Simulation summary

X2-yttrium orthosilicate, (001) biaxial strain, ε = +2% by r2SCANh => calculated lowest direct band-gap energy E_dir 6.122 eV; vs observed: unstrained Y2SiO5 (C2/c): optical gap = 6.69 eV (8 K)
BaAl2Ti2O8 (P-3) by GGA-PBEsol => ε(0) 8.0
Sr2TeI2 (R-3m) by PBEsol+D3(BJ) => bulk modulus B_0 22 GPa
rutile-type palladium(II) fluoride by GGA-PBEsol => density 5.913 g/cm3, ⟨d_NN⟩ 2.098 Å, cell length a 4.842 Å, lattice parameter c 3.460 Å, Pd-site bond length averaged over the 6 nearest neighbours 2.152 Å; vs observed: density = 5.8 g/cm³ (tetragonal), a = 4.96, c = 3.39 Å (rutile, X-ray diffraction)
Ti6Al3C2N (P6_322), +1.5% (0001) biaxial strain, out-of-plane dimension fixed by r²SCAN => ⟨d_NN⟩ 2.299 Å, minimum distance from Al to its nearest neighbors 2.876 Å, maximum first-shell bond length around aluminum 3.087 Å
Fe3Ni (Immm) by BLYP => net spin moment 2.08 μB/atom
Ta5Co4Mo (P4/mmm) by EAM (force field) => elastic stiffness coefficient c44 83.08 GPa, ν_VRH 0.391, longitudinal sound velocity v_l (polycrystalline) 4.027 km/s, transverse elastic wave velocity in the polycrystal 1.703 km/s, Θ_D (elastic) 233.7 K
BiCl5 (P63/mmc) by r2SCAN+D3(BJ) => average volume per atom 31.8 Å³/atom
CaLa2GeO6 (R-3) by DD-r2SCANH => calculated E_g 7.12 eV
2H-tantalum disulfide (P6_3/mmc), under uniaxial strain of +2.4% in the [1-100] direction by GW (G0W0@PBE) => mean density of states in a window of roughly ±0.2 eV centred on E_F 0.736 states/eV per atom
W2MoSe4Te2 (P-6m2) by r2SCAN+rVV10 => cell length a 3.377 Å, lattice parameter c 20.95 Å, density 8.306 g/cm3, ⟨d_NN⟩ 2.598 Å
Ta3B4 (Immm), under uniaxial strain of -1.5% in the [001] direction by r²SCAN => maximum first-shell bond length around boron 1.843 Å, average transverse strain 0.351 %
W2Mn3Co (R-3m) by SevenNet-0 (machine-learned potential) => G_H 48.93 GPa, polycrystalline Young's modulus (Hill) 138.4 GPa, elastic stiffness coefficient c11 349.5 GPa, elastic stiffness coefficient c12 242.0 GPa, elastic stiffness coefficient c13 225.2 GPa, elastic stiffness coefficient c33 338.2 GPa
MgLi2SnS4 (I-42m) by GGA-PBEsol => effective mass of electrons 0.32 m_0
Cs2NaZnF6 (Fm-3m), (111) biaxial strain, ε = -0.5% by r2SCAN+SOC => strain energy 0.198 meV/atom, average in-plane normal stress (+ tensile, − compressive) -0.425 GPa
Rb3SbBr6 (Fm-3m) by GGA-PBEsol => average volume per atom 42.0 Å³/atom
L1₁-ordered PtCu by LDA => average volume per atom 13.1 Å³/atom
UPt4B (P6/mmm), (11-20) biaxial strain, ε = +1% by LDA => average volume per atom 15.7 Å³/atom
Mn3Si (Fm-3m), +0.5% uniaxial strain along [111] by GGA-PBEsol (remark: doubtful) => net spin moment 0.27 μB/atom
C2H6Zn (P21/c), on the lattice of C2H6Cd by r2SCAN+D3(BJ) (remark: doubtful) => hole conductivity effective mass (directional harmonic mean) 2.566 m_0
Li2CdTe2 (P2_1/m) by vdW-DF3-opt1 => hole conductivity effective mass (directional harmonic mean) 0.503 m_0
MgLa2C2 (I4/mmm) by GGA-PBEsol => cell length a 3.884 Å, lattice parameter c 13.64 Å, density 5.264 g/cm3, ⟨d_NN⟩ 2.298 Å
Zr2Pt3 (Immm), constrained to the Nb2Pt3 lattice by SCAN+rVV10 => mean density of states in a window of roughly ±0.2 eV centred on E_F 0.676 states/eV per atom
Sn13C (I-4m2), P = 1 GPa by r²SCAN => volume change -2.003 %
Nb3WSi2C6 (P3m1) by r²SCAN => formation energy per atom 0.08 eV per atom
Ba4SrCdN2Bi2 (Cmmm) by r²SCAN => G_H 30.53 GPa, polycrystalline Young's modulus (Hill) 74.02 GPa, ν_VRH 0.212, longitudinal sound velocity v_l (polycrystalline) 3.609 km/s, transverse elastic wave velocity in the polycrystal 2.182 km/s
Ba3ZnAs2O (P4/mmm) by HSE06 => calculated lowest direct band-gap energy E_dir 1.120 eV, hole conductivity effective mass (directional harmonic mean) 0.331 m_0
CaAl2Te4 (P-42m) by PET-OMAD-S (machine-learned potential) => G_H 5.20 GPa, polycrystalline Young's modulus (Hill) 14.58 GPa, elastic stiffness coefficient c11 37.12 GPa, elastic stiffness coefficient c12 32.88 GPa, elastic stiffness coefficient c13 16.68 GPa, elastic stiffness coefficient c33 27.44 GPa
Ga2BN3 (Imm2), at 5 GPa by GAM => average volume per atom 9.5 Å³/atom
C2HCl5 (Pnma) by rVV10 => effective mass of electrons 2.02 m_0
In3Ga4SbAs6 (Cm) by r²SCAN => minimum distance from Ga to its nearest neighbors 2.455 Å, maximum first-shell bond length around gallium 2.626 Å
BeCd6S7 (R3m) by r²SCAN => hole conductivity effective mass (directional harmonic mean) 0.509 m_0